Computed values

Formula  Space group  Case  Functional  Remark  ω_max(Γ) [1/cm]  experiment
ordered Hf₀.₅Ti₀.₅N  C2  -  PET-MAD-S 1.6 (machine-learned potential)  without LO-TO splitting  606  -
GaAl2BN4  Pm  -  r²SCAN  without LO-TO splitting  924  -
TiTaCN  P3m1  -  PET-OMat-S (machine-learned potential)  without LO-TO splitting  659  -
zirconia (ZrO₂)  P4₂/nmc  -  r²SCAN  without LO-TO splitting  647  highest zone-centre phonon 648 cm⁻¹ (tetragonal, powder, Raman spectroscopy)
nickel monoaluminide (NiAl)  P2₁3  -  EAM (force field)  without LO-TO splitting  311  -
ZrTaTi2Si4  Pmmm  -  PET-OMat-S (machine-learned potential)  without LO-TO splitting  385  -
silver bifluoride (AgHF₂)  R3̄m  -  PET-MAD-S 1.6 (machine-learned potential)  without LO-TO splitting  1439  -
rock salt thallium iodide  -  (001) biaxial strain, ε = +0.5%  GGA-PBE  without LO-TO splitting  42  unstrained TlI (CsCl type, Pm-3m): zone-centre TO phonon 52 cm⁻¹
ordered Mg₀.₅Zn₀.₅O  P4̄m2  +3.6% [110]/[001] shear strain  PET-OMat-S (machine-learned potential)  without LO-TO splitting  592  -
ScInGa2O6  P-3m1  -  MACE-MPA-0 (machine-learned potential)  without LO-TO splitting  636  -
ZrBeSi  P6₃/mmc  under biaxial strain of -3% in the (112̄0) plane, other dimensions fixed  PET-MAD-S 1.6 (machine-learned potential)  without LO-TO splitting  760  -
RuNiGeSi  Pmn2₁  -  SevenNet-l3i5 (machine-learned potential)  without LO-TO splitting  381  -
ordered In₀.₅Ga₀.₅Te  -  atomically thin sheet  PET-OMat-S (machine-learned potential)  without LO-TO splitting  231  -
PbSrTi2O6  Pmm2  -  GGA-PBE  without LO-TO splitting  749  -
cubic perovskite strontium zirconate  -  -  MACE-MPA-0+D3(BJ) (machine-learned potential)  without LO-TO splitting  572  -
titanium dioxide (TiO₂)  P3₂21  -  GGA-PBEsol  without LO-TO splitting  975  TiO2 (rutile, P42/mnm): highest zone-centre phonon 826 cm⁻¹ (B2g, highest Raman-active mode)